DFT results

DFT (PBEsol) gives CsPd5BiS2 in No. 123 an atomic volume of 20.1 Å3/atom.
DFT (r2SCAN) gives Ni5AlSe in P4/mmm an atomic volume of 12.0 Å3/atom.
Measurements on MoSb2O6 (P-1) find a volume of 14.05 Å³/atom (diffraction). r2SCAN+rVV10 predicts that MoSb2O6 in No. 7 has an atomic volume of 13.9 Å3/atom.
Experimentally, TaSe2 (P63/mmc) has a volume of 21.75 Å³/atom (diffraction). DFT (r2SCAN) gives 1T-TaSe2 an atomic volume of 23.2 Å3/atom.